First-principles data

compound & space group & case & method & result & lab value \\
\hline
Ga$_{5}$As$_{3}$Se$_{3}$ & Pmm2, no. 25 & S atom occupying an As lattice site (site 1 of 2), 1 in 12 & r2SCAN & lattice parameter along the a axis 3.974 angstrom; lattice parameter b 11.84 angstrom; lattice constant c 5.648 angstrom; average distance from the dopant site to its 4 nearest neighbors 2.466 angstrom; ΔV$_{atom}$/V$_{atom}$ 0.462 % & - \\
Magnéli phase Ti$_{5}$O$_{9}$ & - & La atom occupying a Ti lattice site (site 6 of 6), 1 in 10 & r2SCAN & lattice parameter along the a axis 5.704 angstrom; lattice parameter b 7.289 angstrom; lattice constant c 8.748 angstrom; average distance from the dopant site to its 6 nearest neighbors 2.333 angstrom; ΔV$_{atom}$/V$_{atom}$ 6.413 % & - \\
PdSe & P4$_{2}$/m, no. 84 & Fe atom occupying a Pd lattice site (site 2 of 3), 1 in 16 & PBEsol & lattice parameter along the a axis 6.690 angstrom; lattice constant c 6.930 angstrom; average distance from the dopant site to its 4 nearest neighbors 2.375 angstrom; ΔV$_{atom}$/V$_{atom}$ -0.450 % & - \\
NiAs-type ScTe & P63/mmc & Mg substituting for Sc, 25% Mg & r2SCAN & lattice parameter along the a axis 4.194 angstrom; lattice constant c 6.815 angstrom; average distance from the dopant site to its 6 nearest neighbors 2.951 angstrom; ΔV$_{atom}$/V$_{atom}$ 0.590 % & - \\
MnCo2Sn & Fm-3m & Mg substituting for Co, 1 in 16 & r2SCAN & lattice parameter along the a axis 6.012 angstrom; average distance from the dopant site to its 8 nearest neighbors 2.717 angstrom; ΔV$_{atom}$/V$_{atom}$ 3.139 % & - \\
AlCo$_{4}$Fe$_{3}$ & P4/mmm, no. 123 & Ru atom occupying a Co lattice site, 1 in 16 & PBEsol & lattice parameter along the a axis 3.985 angstrom; lattice constant c 5.646 angstrom; average distance from the dopant site to its 14 nearest neighbors 2.630 angstrom; ΔV$_{atom}$/V$_{atom}$ 1.155 % & - \\
NbHf$_{2}$TiTe$_{8}$ & P1, no. 1 & P atom occupying a Te lattice site (site 8 of 8), 1 in 16 & r2SCAN+D3(BJ) & lattice parameter along the a axis 3.822 angstrom; lattice parameter b 6.653 angstrom; lattice constant c 13.86 angstrom; average distance from the dopant site to its 3 nearest neighbors 2.494 angstrom; ΔV$_{atom}$/V$_{atom}$ -1.410 % & - \\
InTeS & Cmcm & - & PBEsol & lattice parameter along the a axis 3.969 angstrom; lattice parameter b 13.95 angstrom; lattice constant c 5.576 angstrom; density 5.906 g cm⁻³; average nearest-neighbor distance ⟨d$_{NN}$⟩ 2.686 angstrom; smallest interatomic separation 2.604 angstrom & - \\
AgNiZr$_{4}$ & P4/mcc, no. 124 & - & r2SCAN & lattice parameter along the a axis 6.675 angstrom; lattice constant c 5.350 angstrom; density 7.404 g cm⁻³; average nearest-neighbor distance ⟨d$_{NN}$⟩ 2.720 angstrom; smallest interatomic separation 2.675 angstrom & - \\
Hf2Ge & I4/mcm & - & r2SCAN & lattice parameter along the a axis 6.590 angstrom; lattice constant c 5.277 angstrom; density 12.45 g cm⁻³; average nearest-neighbor distance ⟨d$_{NN}$⟩ 2.759 angstrom; average distance between Ge and its 10 nearest neighbours 2.783 angstrom & a = 6.595 Å (polycrystal, powder X-ray diffraction) \\
NiAs-type CuSn & - & Sb atom occupying a Cu lattice site, 1 in 16 & r2SCAN & lattice parameter along the a axis 4.217 angstrom; lattice constant c 5.040 angstrom; average distance from the dopant site to its 8 nearest neighbors 2.893 angstrom; ΔV$_{atom}$/V$_{atom}$ 4.366 % & - \\
rock salt GaN & - & Zr atom occupying a Ga lattice site, 1 in 27 & r2SCAN & lattice parameter along the a axis 4.249 angstrom; average distance from the dopant site to its 6 nearest neighbors 2.182 angstrom; ΔV$_{atom}$/V$_{atom}$ 2.298 % & - \\
Zn$_{2}$PdPt$_{5}$ & Pbam, no. 55 & Hg atom occupying a Zn lattice site, 1 in 8 & r2SCAN & lattice parameter along the a axis 5.516 angstrom; lattice parameter b 11.06 angstrom; lattice constant c 3.917 angstrom; average distance from the dopant site to its 12 nearest neighbors 2.820 angstrom; ΔV$_{atom}$/V$_{atom}$ 1.432 % & - \\
Ga$_{4}$Ni$_{3}$Sr$_{3}$ & R3m, no. 160 & - & r2SCAN & lattice parameter along the a axis 10.31 angstrom; lattice constant c 6.941 angstrom; density 5.597 g cm⁻³; average nearest-neighbor distance ⟨d$_{NN}$⟩ 2.588 angstrom; smallest interatomic separation 2.349 angstrom & - \\
AlGa$_{5}$P$_{5}$Sb & Pmm2, no. 25 & Te atom occupying a P lattice site (site 2 of 5), 1 in 20 & r2SCAN & lattice parameter along the a axis 3.961 angstrom; lattice parameter b 3.979 angstrom; lattice constant c 16.69 angstrom; average distance from the dopant site to its 4 nearest neighbors 2.678 angstrom; ΔV$_{atom}$/V$_{atom}$ 1.462 % & - \\
ZrTa2Pt2Se10 & P-3m1 & - & r2SCAN+D3(BJ) & lattice parameter along the a axis 3.636 angstrom; lattice constant c 29.75 angstrom & - \\